Calculated properties

Compound  Symmetry  System  Functional  Remark  Cell volume per atom [Å³/atom]  measured
Co1 La2 O6 Zr1  Fm$\bar{3}$m  -  DFT (PBE)  not the ground state; doubtful: the run may have ended in a false, metastable or unconverged electronic or spin state  13.2  -
Nb1 O5 Ta1  Pm  -  DFT (r2SCAN)  -  13.8  -
Bi1 O3 Sc1  R3c  -  DFT (PBEsol)  -  13.5  Bi1 O3 Sc1 (C2): volume 13.73 Å³/atom (diffraction)
Pb3 S4 Zn1  R$\bar{3}$m  at 2 GPa  PBE+D3  -  23.0  -
Al2 Nb1 Ru3  Cmmm  +1.2% uniaxial strain along [001]  MACE-MPA-0 (machine-learned potential)  -  14.6  -
Ce3 Hf1 O8  P4/mmm  -  DFT (PBE)  -  12.9  -
ordered Cd$_{0.2}$Zn$_{0.8}$S  I$\bar{4}$m2  -  Stillinger-Weber (force field)  -  20.7  -
Hf1 O8 Ti2 V1  Cmmm  +0.8% biaxial strain in the (010) plane  PET-OMat-S (machine-learned potential)  -  11.3  -